Computed values

Rb2KInBr4 (rubidium potassium indium bromide) [P2/m], under uniaxial strain of +1% in the [001] direction; PBEsol; volume per atom 37.5 Å3/atom
Cr6AlGe [Pm-3]; HSE06; volume per atom 11.5 Å3/atom
ordered In0.8Ga0.2As [I-4]; PBEsol; volume per atom 27.0 Å3/atom
W-Pt compound WPt2 [Immm], +3% biaxial strain parallel to (001); PET-OMAD-S (machine-learned potential); volume per atom 15.6 Å3/atom
AlB2-type titanium diboride [P6/mmm]; r²SCAN; volume per atom 8.5 Å3/atom; vs measured: volume 8.55 Å³/atom (diffraction)
manganese aluminum [Pm-3m], +0.8% biaxial strain parallel to (110); HSE06; volume per atom 15.1 Å3/atom
α-cristobalite silicon dioxide; LDA; volume per atom 13.7 Å3/atom; vs measured: volume 14.27 Å³/atom (diffraction)
Ti3Ru3C2N4 [P3m1]; PBEsol; volume per atom 9.8 Å3/atom
Ag2TeI4 [I4/m], -0.8% biaxial strain parallel to (100); MACE-MPA-0 (machine-learned potential); volume per atom 39.7 Å3/atom
W-Al compound W2Al [I4/mmm]; HSE06; volume per atom 15.5 Å3/atom
Sc-Ga-Pb compound Sc3GaPb [Pm-3m]; PBEsol; volume per atom 25.0 Å3/atom
ordered BCl0.5Br2.5 [Pm], at p = 4 GPa; PET-MAD-S 1.6+D3(BJ) (machine-learned potential); volume per atom 23.2 Å3/atom
Ba2ZnO2Cl2 [C2/m]; r²SCAN; volume per atom 23.3 Å3/atom
VGaF6 (vanadium gallium fluoride) [R-3], +2.25% biaxial strain parallel to (0001); SevenNet-l3i5 (machine-learned potential); volume per atom 13.4 Å3/atom
tetragonal Heusler FeRh2Sb; HSE06; volume per atom 14.9 Å3/atom
In3Al4Sb7 (indium aluminum antimonide) [R3m]; r2SCAN+D3(BJ)-ATM; volume per atom 31.4 Å3/atom
Sc-Li-Al compound Sc3LiAl2 [P4/mmm]; SevenNet-l3i5 (machine-learned potential); volume per atom 19.9 Å3/atom
Mg2PdO4 (magnesium palladium oxide) [Cmmm]; WC; volume per atom 11.1 Å3/atom
ZrTiSe2Te2 [P3m1]; rVV10; volume per atom 27.0 Å3/atom
Lu2Sc2InN5 (lutetium scandium indium nitride) [R3m]; r2SCAN+D3(BJ); volume per atom 12.3 Å3/atom
MnZn3Te4 [P-42m]; PET-OMat-S (machine-learned potential); volume per atom 30.0 Å3/atom
Ti-Nb-Pt compound TiNbPt6 [P4/mmm]; r2SCAN+SOC; volume per atom 15.4 Å3/atom
ordered Mg0.5Cd0.5At2 [I41/a]; HSE06+D3; volume per atom 45.0 Å3/atom
CaFe2SiP [I4mm]; r2SCAN+rVV10; volume per atom 14.4 Å3/atom